Benchmark for tetragonal WO3 (P4/ncc)

Lattice constant a. Calculations give 5.272 Å with DFT (PBEsol), 5.248 Å with hybrid DFT (HSE06), 5.221 Å with DFT (r2SCAN) and 5.34 Å with DFT (PBE). In the lab it is 5.288 Å (diffraction).

Volume. Calculations give 13.39 Å³/atom with r2SCAN+D4, 13.71 Å³/atom with hybrid DFT (HSE06), 13.12 Å³/atom with DFT (LDA), 13.56 Å³/atom with DFT (PBEsol), 13.66 Å³/atom with PET-OMAD-S (machine-learned potential), 13.54 Å³/atom with DFT (r2SCAN), 14.64 Å³/atom with BLYP, 13.61 Å³/atom with PET-MAD-S 1.6 (machine-learned potential), 13.45 Å³/atom with WC, 14.36 Å³/atom with SevenNet-l3i5 (machine-learned potential), 13.29 Å³/atom with r2SCAN+rVV10, 14.36 Å³/atom with MACE-MPA-0 (machine-learned potential), 14.4 Å³/atom with SevenNet-0 (machine-learned potential) and 14.21 Å³/atom with DFT (PBE). In the lab it is 13.74 Å³/atom (diffraction).

Lattice constant c. Calculations give 7.97 Å with DFT (PBE), 7.946 Å with DFT (r2SCAN), 7.964 Å with hybrid DFT (HSE06) and 7.833 Å with DFT (PBEsol). Experiment gives 7.863 Å (diffraction).